DFT results

orthorhombic Ag₅Al [#59], neutral Ag vacancy defect (VAg) (site 2 of 3), 24-atom supercell / r2SCAN / density of states within about 0.4 eV of the Fermi level: 0.287 states/eV per atom
tetragonal MgFePd₆ [#123], substitutional Ag on the Mg site (AgMg), 1 out of 4 / r2SCAN (remark: doubtful) / net spin moment of the cell: 18.84 μB
monoclinic RhCu₂Zn₅ [#12] / mTASK / density of states within about 0.4 eV of the Fermi level: 0.249 states/eV per atom
tetragonal CsRbPb₂Br₆ [#123] / PBEsol / electron effective mass: 0.19 electron masses
rhombohedral Sr₃MgAl₈ [#160], substitutional Sn on the Al site (SnAl) (site 2 of 4), 1 out of 32 / OFR2 (remark: doubtful) / density of states within about 0.4 eV of the Fermi level: 0.529 states/eV per atom
Ba2Cu2CoO2S2 [I4/mmm], neutral He interstitial, 36-atom cell / HSE12 (remark: doubtful: the run may have ended in a false, metastable or unconverged electronic or spin state) / net spin moment of the cell: 8 μB
RuIr [Pmma], (001) surface, 18.8 Å film / HSE06 / calculated band gap: 0.00 eV
Sr2CuGaO3S [P4/nmm], Sn substituting for Ga, 25% Sn / HSE06 (remark: doubtful) / calculated widest gap near the Fermi level: 0.595 eV / net spin moment of the cell: 0.500 μB / largest spin moment on one atom: 0.077 μB; vs measured: undoped Sr2CuGaO3S (P4/nmm): band gap 2.43 eV (powder, diffuse reflectance)
Hf3ZrAl2 [P-3m1] / r2SCAN / formation energy: -0.33 eV per atom
orthorhombic TaNbWAl₉ [#42], neutral Ta-on-Al antisite defect (TaAl) (next to 8 Al, 1 Nb, 1 Ta and 2 W), 36-atom supercell / rMS-RPBEl / density of states within about 0.4 eV of the Fermi level: 0.285 states/eV per atom
Nb6Zr2VCr3 [Cmmm] / HSE06 / volume: 16.7 Å³ per atom
tetragonal LaTaO₄ (lanthanum orthotantalate) [#88], (101) surface, 9.7 Å slab / r2SCAN / mean distance to the nearest neighbour: 1.959 Å / distance between the film's outermost nuclei: 8.779 Å / shortest distance between two atoms: 1.840 Å